Q: What does rSCAN give for caesium lead triiodide [#127] (remark: doubtful: it includes the strain energy of another functional's geometry)?
A: The heat of formation is -1.31 eV atom⁻¹.
When CsPbI3 (Pnma) is measured, the formation enthalpy is -538.9 kJ/mol (solution calorimetry in DMSO).

Task: estimate the DFT (PBE) result for zinc silicon nitride [#156] (remark: doubtful).
Answer: heat of formation -0.41 eV atom⁻¹

Task: estimate the DFT (PBE) result for YRu3Si2 [#191] (remark: doubtful: it includes the strain energy of another functional's geometry).
Answer: heat of formation -0.62 eV atom⁻¹

Q: What does DFT (PBE) give for Ag3Li3Sn2 [#25]?
A: The heat of formation is -0.26 eV atom⁻¹.

Q: What does r²SCAN+D4 give for Au2ClI [P4mm]?
A: The heat of formation is -0.02 eV atom⁻¹.

Q: What does rev-vdW-DF2 give for HfPtS2Se2 [#164]?
A: The heat of formation is -1.04 eV atom⁻¹.

Q: What does DFT (PBE) give for SnZnO2 [#12]?
A: The heat of formation is -1.03 eV atom⁻¹.

Task: estimate the PBE+D3 result for GaAlN2 [#8] (Cm ordered phase, 44% dissimilar pairs) (remark: doubtful: it includes the strain energy of another functional's geometry).
Answer: heat of formation -1.02 eV atom⁻¹

Q: What does PET-OMat-S (machine-learned potential) give for HfZrNbTe6 [#156] (remark: doubtful: it includes the strain energy of another functional's geometry)?
A: The heat of formation is -0.68 eV atom⁻¹.

Q: What does DFT (PBEsol) give for ScHfFe4 [#216]?
A: The heat of formation is -0.35 eV atom⁻¹.

Q: What does PBE+U give for Sr2Fe7F18 [P-1]?
A: The heat of formation is -2.92 eV atom⁻¹.

Q: What does r2SCAN meta-GGA give for CrFeCoAg [F-43m] (remark: doubtful: it includes the strain energy of another functional's geometry)?
A: The heat of formation is 0.46 eV atom⁻¹.

Task: estimate the DFT (PBEsol) result for SnGe2 [#156].
Answer: heat of formation 0.05 eV atom⁻¹

Task: estimate the DFT (PBEsol) result for HfTi3N4 [#221].
Answer: heat of formation -1.92 eV atom⁻¹

Task: estimate the r2SCAN meta-GGA result for a sheet of SnGeSb4Te8 (remark: doubtful: it includes the strain energy of another functional's geometry).
Answer: heat of formation -0.12 eV atom⁻¹

Q: What does PBE+U give for EuRh8CoSi2 [I41/amd]?
A: The heat of formation is -0.34 eV atom⁻¹.